Calculated properties

(10-10) LuYO3 surface (P63/mmc); r2SCAN; ionization potential (IP): 5.4 eV
PtS (P42/mmc), (101) surface; r2SCAN; ionization potential (IP): 5.7 eV
(001) Zn2I5Cl surface (Pmma); r2SCAN; ionization potential (IP): 5.7 eV
MgP2 (Pna21), (100) surface; r2SCAN; ionization potential (IP): 4.6 eV
(001) Sn4WO11 surface (P21/c); r2SCAN; ionization potential (IP): 8.2 eV
(10-2) Bi2Ge2O7 surface (P21/c); r2SCAN; ionization potential (IP): 5.8 eV
(110) Rb2ZnSiTe4 surface (I-42m); r2SCAN; ionization potential (IP): 3.1 eV
(11-20) ZnBeS2 surface (R3m); r2SCAN+rVV10; ionization potential (IP): 6.3 eV
KNaSb2Se4 (P2/c), (001) surface; r2SCAN+rVV10; ionization potential (IP): 4.9 eV
(110) RbKPdP2 surface (Cmcm); r2SCAN+rVV10; ionization potential (IP): 1.9 eV
(001) Rb2Si4O9 surface (P-1); r2SCAN; ionization potential (IP): 5.4 eV
(100) BiSbTe3 surface (C2/m); r2SCAN+rVV10; ionization potential (IP): 5.3 eV
Zn2NiO4 (P4122), (001) surface, no spin; r2SCAN+U; ionization potential (IP): 5.8 eV
(01-16) Ba3Mg6Bi5Sb surface (P-3m1); r2SCAN; ionization potential (IP): 3.8 eV
calcite-type GaBO3 (R-3c), (10-14) surface; r2SCAN+rVV10; ionization potential (IP): 7.8 eV
spinel ZnGa2O4 (Fd-3m), (100) surface; r2SCAN; ionization potential (IP): 6.3 eV
(100) PbBi2ThSi3O12 surface (P213); r2SCAN; ionization potential (IP): 6.3 eV
(010) CsGaSBr2 surface (P-1); r2SCAN; ionization potential (IP): 6.0 eV
phosphoric anhydride (P2O5) (C2/c), (10-1) slab; PBEsol; ionization potential (IP): 8.3 eV
HfSnO4 (P21/c), (211) surface; r2SCAN; ionization potential (IP): 7.1 eV
(100) YBiAl2O6 surface (Pmc21); r2SCAN; ionization potential (IP): 5.0 eV
(01-12) YHfONTe surface (P-3m1); r2SCAN; ionization potential (IP): 4.0 eV
(101) LaBiS surface (P4/nmm); r2SCAN; ionization potential (IP): 4.6 eV
(01-18) NaAgIn2Se4 surface (R-3m); r2SCAN; ionization potential (IP): 5.2 eV
(0001) BiInS2 surface (P63/mmc); r2SCAN+rVV10; ionization potential (IP): 4.7 eV
disodium trithiocarbonate (Na2CS3) (C2/c), (10-2) slab; r2SCAN; ionization potential (IP): 5.1 eV
SrZn2Sb2 (P-3m1), (01-11) surface; r2SCAN+rVV10; ionization potential (IP): 3.9 eV
(1-12) Tb4CoFeAlCrO12 surface (P-1); r2SCAN+rVV10 (remark: 4f levels left out); ionization potential (IP): 5.4 eV
(130) post-perovskite calcium metastannate surface; r2SCAN; ionization potential (IP): 5.0 eV [observed: CaSnO3 (Pnma): ionisation energy = 8.207 eV (film, 17 nm, in situ UPS)]
(30-1) Mg2Sn2As3P surface (C2); r2SCAN+rVV10; ionization potential (IP): 5.3 eV
(0001) NaLiYScSeS3 surface (R-3m); r2SCAN; ionization potential (IP): 4.5 eV
La3InO6 (Cmc21), (110) surface; r2SCAN; ionization potential (IP): 5.2 eV